DFT results

Co7Ge2Si2 (#156)
functional: PET-OMat-S (machine-learned potential)
bulk modulus: 172 GPa

FeLa2MnO6 (#225)
functional: LDA
bulk modulus: 176 GPa

TiVSi4 (Amm2)
functional: MACE-MPA-0 (machine-learned potential)
bulk modulus: 126 GPa

NNb (#225)
functional: GGA-PBE
bulk modulus: 306 GPa
expt.: bulk modulus = 292 GPa (single crystal, from measured single-crystal elastic constants)

half-Heusler FeSbV
functional: GGA-PBEsol
bulk modulus: 179 GPa

BSc3Sn (#221)
functional: GGA-PBE
bulk modulus: 83 GPa

Ge2TiZr (#38)
functional: PET-MAD-S 1.6 (machine-learned potential)
bulk modulus: 108 GPa

Pd3Ni5 (P2/m)
functional: MACE-MPA-0 (machine-learned potential)
bulk modulus: 184 GPa